DFT results

| Compound | Symmetry | Case | Functional | Remark | Result | experimental value |
|---|---|---|---|---|---|---|
| monoclinic In4HfGeSi2O14 | Cm | - | r²SCAN | - | mean atomic volume 13 Å^3/atom | - |
| Pt4SSe7 | - | V substituting for Pt (site 1 of 3) in a sheet, 1 in 8 | PBE | - | substitution energy -0.4 eV | - |
| cubic ordered Si0.125Ge0.875 | P-43m | P-for-Ge substitution (next to 4 Ge), 1 out of 56 | r²SCAN | doubtful: it includes the strain energy of another functional's geometry | substitution energy 0.4 eV | - |
| orthorhombic Ti2Pd3 | Cmcm | Ag-for-Pd substitution (next to 4 Pd and 8 Ti), 8.33% Ag-doped | r²SCAN | - | lattice parameter a 14.34 angstrom; b-axis lattice constant 4.701 angstrom; unit cell dimension c 4.627 angstrom; mean distance between the dopant and its 12 nearest neighbours 2.859 angstrom; relative variation of the volume per atom 0.894 % | - |
| antifluorite Li2Se | Fm-3m | (110) surface, 17.0 Å film | RPBE | - | electron affinity (EA) 1.5 eV | - |
| Mg2AgAu | P4/mmm | - | PET-MAD-S 1.6 (machine-learned potential) | doubtful: the cell and its end members may not have kept one structure | alloy formation enthalpy from the Pm-3m parent compounds MgAu and MgAg -20.60 meV per atom | - |
| IrCo2Ni | P21/m | (100) surface, 15.4 Å film | PBE | - | workfunction 4.7 eV | - |
| L10 FeNi | P4/mmm | - | r2SCAN+rVV10 | - | magnetic moment 1.7 μB per atom | FeNi (alloy, Fm-3m): saturation moment per atom = 1.64 μB (magnetic induction) |
| LiBSiO4 | I-4 | Ni substituting for B, 1 in 5 | PBEsol | - | total spin moment ms of the cell 3 μ_B; maximum local spin moment 1.748 μ_B | - |
| rhombohedral Zr4CN3 | R-3m | neutral N on the C site, relative to the pure elements, supercell of 32 atoms | PBEsol | doubtful: it includes the strain energy of another functional's geometry | E_form -1.9 eV | - |
| Mg2CdZnO4 | P4mm | (110) surface, 8.8 Å film | PBEsol | - | electron affinity (EA) 3.6 eV | - |
| orthorhombic B4NP3 | Pmm2 | neutral B interstitial, cell size N_atoms = 32 | PBE | - | maximum local spin moment 0.191 μ_B | - |
| orthorhombic TiMoSe4 | Pmma | ultrathin sheet, thickness of 2 layers | PBE+D3(BJ) | - | energy of cleavage 0.6 J m⁻² | - |
| orthorhombic NbWMo | Fmm2 | (010) surface, 4.5 Å thin film | PET-OMAD-S (machine-learned potential) | - | surface formation energy 2.8 J m⁻² | - |
| MgFeClBr3 | - | ultrathin sheet | HSE06 | doubtful | electron affinity (EA) 4.1 eV | - |
| beta-lead monoxide | Pbcm | - | WC | - | calculated minimum direct energy gap 2.221 eV | PbO (P4/nmm): smallest direct gap = 2.84 eV (300 K, optical absorption) |
| CdI2-type ferrous iodide | - | Ag-for-Fe substitution, 11.1% Ag-doped | rev-vdW-DF2 | - | lattice parameter a 3.999 angstrom; unit cell dimension c 6.697 angstrom; mean distance between the dopant and its 6 nearest neighbours 2.949 angstrom; relative variation of the volume per atom 1.619 % | - |
| monoclinic BiSbSe2Te | C2/m | ultrathin sheet, 1 ML | PBE+D3(BJ) | - | energy of cleavage 0.4 J m⁻² | - |
| chalcopyrite CdGeAs2 | I-42d | (110) surface, 8.4 Å film | r²SCAN | - | surface formation energy 0.6 J m⁻² | - |
| trigonal NiTeSe | P3m1 | (11-20) surface, 7.4 Å thin film | r²SCAN | doubtful: it includes the strain energy of another functional's geometry | surface formation energy 0.7 J m⁻² | - |
| lanthanum metal | - | thin (10-10)-oriented layer, ~10 Å thick, outermost La replaced by Li | r2SCAN+rVV10 | - | calculated band gap 0.0 eV | - |
| BaPd2P2 | Fmmm | As substituting for P (4-fold site), 1 in 12 | PBEsol | - | density of states N(E) averaged over approximately EF ± 0.4 eV 0.387 states/eV per atom | - |
| ZrTiC | R3m | (11-20) surface, 8.0 Å film | PET-OMAD-S (machine-learned potential) | - | surface formation energy 2.4 J m⁻² | - |
| trigonal CaMg2Bi2 | P-3m1 | (0001) surface, 22.8 Å thin film | HSE06@PBE | - | electron affinity (EA) 2.8 eV | - |
| LaRhGe3 | I4mm | - | MS2 | doubtful: it includes the strain energy of another functional's geometry | enthalpy of formation -0.8 eV per atom | - |
| tetragonal ordered Hf0.25Zr0.5Ti0.25O2 | I-42m | neutral Hf interstitial, relative to the pure elements, supercell of 24 atoms | MACE-MPA-0+D3(BJ) (machine-learned potential) | - | E_form 1.8 eV | - |
| rhombohedral ordered ZnS0.2Se0.4Te0.4 | R3m | (11-20) surface, 8.3 Å thin film | LDA | doubtful: it includes the strain energy of another functional's geometry | surface formation energy 0.4 J m⁻² | - |
| rhombohedral InAlSbBi | R3m | - | PET-OMat-S (machine-learned potential) | - | enthalpy of formation 0.0 eV per atom | - |
| tetragonal CaAg2GeO4 | I-42m | P-for-O substitution, 1 out of 16 | PW91 | doubtful | total spin moment ms of the cell 0.333 μ_B; maximum local spin moment 0.110 μ_B | - |
| orthorhombic WMo2 | Cmcm | - | LDA | - | density of states N(E) averaged over approximately EF ± 0.2 eV 0.559 states/eV per atom | - |
| tetragonal MnAu2 | I4/mmm | neutral Mn vacancy, cell size N_atoms = 27 | PBE | - | mean outward NN displacement Δr around the defect -0.037 angstrom; largest displacement of a host atom 0.051 angstrom | - |
| Fe2CoAl | P4/mmm | (110) surface, 7.7 Å film | EAM (force field) | - | surface formation energy 1.6 J m⁻² | - |